First-principles data

As2CdO6Pb [R3]; SCAN+rVV10; volume per atom 16.2 Å³ per atom
AsO6PSc2 [R3m]; MS1; volume per atom 14.8 Å³ per atom
HfO4Sn [Pmmm]; HSE06; volume per atom 12.3 Å³ per atom
KO2Sb [C2/c]; PBEsol; volume per atom 18.6 Å³ per atom
C [Fd-3m], +1.2% uniaxial strain along [111]; PET-OMat-S (machine-learned potential); volume per atom 5.8 Å³ per atom [measured: unstrained C (Fd-3m): volume = 5.67 Å³/atom (293 K, diffraction)]
Ti4TaCo3 [P4/mmm], +0.8% uniaxial strain along [110]; PBEsol; volume per atom 13.7 Å³ per atom
SSeTeZn3 [Cm]; LDA; volume per atom 22.4 Å³ per atom
Cu2GeLaSi [I4mm]; HISS; volume per atom 17.6 Å³ per atom
ordered LiTe0.5S0.5 [Cm]; r2SCAN; volume per atom 23.4 Å³ per atom
Ge2SiSn3 [I-4m2]; SevenNet-0 (machine-learned potential); volume per atom 29.1 Å³ per atom
rock-salt SrO [Fm-3m]; r2SCAN; volume per atom 17.3 Å³ per atom [measured: volume = 17.19 Å³/atom (298 K, diffraction)]
B4Lu3Y [Cm]; PBEsol; volume per atom 16.4 Å³ per atom